{"formula": "alpha-NiS", "sg": "P63/mmc", "xc": "r²SCAN", "max. AM spin splitting [eV]": 0.86, "average AM spin splitting [eV]": 0.176}
{"formula": "trigonal KBe2H5", "sg": "P321, no. 150", "xc": "HSE06", "calculated Eg [eV]": 6.25}
{"formula": "NaRh4As3", "sg": "P4/mmm", "case": "no spin", "xc": "r²SCAN", "shear modulus [GPa]": 58, "Young's modulus [GPa]": 150}
{"formula": "rhombohedral CsRbIn2F6", "sg": "R3, no. 146", "xc": "r²SCAN", "average volume per atom [A^3/atom]": 20.1}
{"formula": "yellow HgI2", "sg": "Cmc21, no. 36", "observed": "volume = 40.75 Å³/atom (diffraction)", "xc": "rev-vdW-DF2", "average volume per atom [A^3/atom]": 39.5}
{"formula": "hexagonal Gd2O3", "sg": "P-3m1, no. 164", "observed": "Gd2O3 (Ia-3): density = 7.407 g/cm³ (291 K, pycnometry)", "xc": "r²SCAN", "density [g/cm³]": 8.48, "cohesive energy (E_coh) [eV atom⁻¹]": 7.00}
{"formula": "monoclinic NaH2AsO4·H2O", "sg": "P21/m, no. 11", "xc": "r2SCAN+rVV10", "ΔHf [eV atom⁻¹]": -1.36}
{"formula": "tetragonal CuGaBr4", "sg": "P-42c, no. 112", "xc": "HSEsol", "average volume per atom [A^3/atom]": 29.0}
{"formula": "triclinic RbK2As7", "sg": "P1, no. 1", "xc": "r2SCAN+rVV10", "net magnetic moment μ [μB per atom]": 0.00}
{"formula": "Y2ZrO5", "sg": "Cmc21", "xc": "r²SCAN", "net magnetic moment μ [μB per atom]": 0.00}
{"formula": "K2CoPdF6", "sg": "P21/c", "xc": "r2SCAN+U", "maximum on-site magnetic moment [Bohr magnetons]": 2.57, "magnetisation μ0M [T]": 0.08, "ferromagnetic stabilization energy relative to the lowest competing magnetic order [meV per magnetic atom]": -134}
{"formula": "orthorhombic K2IrO3", "sg": "Immm, no. 71", "xc": "the learned potential PET-MAD, at its own relaxed structure and not DFT's", "equilibrium volume predicted by a machine-learned interatomic potential [A^3/atom]": 17.00, "ML-potential energy of formation for structures optimised with the same potential [eV atom⁻¹]": -1.224, "machine-learned force field energy above the hull of competing phases at MLFF-optimised geometries [meV atom⁻¹]": 54}